DFT results

Calculations on Fe3Ru5Co2Ni4 (Amm2) with PET-OMat-S (machine-learned potential) yield an average volume per atom of 12.0 Å^3/atom.

Calculations on Ag$_{3}$PdAu$_{2}$Sn$_{8}$ (#6) with PET-MAD-S 1.6 (machine-learned potential) yield an average volume per atom of 23.5 Å^3/atom.

As measured, MnS (Fm-3m) has a volume of 17.82 Å³/atom (diffraction). Calculations on α-MnS (Fm-3m) with MS-PBEl yield an average volume per atom of 18.0 Å^3/atom.

With r²SCAN+D3(BJ), we obtain for ZrP$_{2}$O$_{6}$F$_{2}$ (#164) an average volume per atom of 13.6 Å^3/atom.

With MACE-MPA-0 (machine-learned potential), we obtain for Sc2Ni3SnGe (Pm) an average volume per atom of 16.1 Å^3/atom.

With HISS, we obtain for Sc$_{3}$NiZn$_{2}$ (#10) an average volume per atom of 17.7 Å^3/atom.

With DFT-HSE06, we obtain for Sr3PbO5 (P-43m) an average volume per atom of 18.6 Å^3/atom.

Calculations on Pt$_{2}$BiSbAs$_{2}$ (#4) with DFT-PBEsol yield an average volume per atom of 20.7 Å^3/atom.

With OFR2, we obtain for HfScNbB$_{6}$ (#187) an average volume per atom of 9.6 Å^3/atom.

As measured, BaSnO3 (Pm-3m) has a volume of 13.87 Å³/atom (diffraction). Calculations on cubic perovskite barium metastannate with DFT-PBEsol yield an average volume per atom of 14.0 Å^3/atom.

Calculations on ordered Mg$_{0.5}$Zn$_{0.5}$Ga$_{2}$Se$_{3}$Te (#5) with PET-OMat-S (machine-learned potential) yield an average volume per atom of 27.4 Å^3/atom.

Calculations on CoPt3Cu5 (Fmm2) with DFT-r2SCAN yield an average volume per atom of 12.9 Å^3/atom.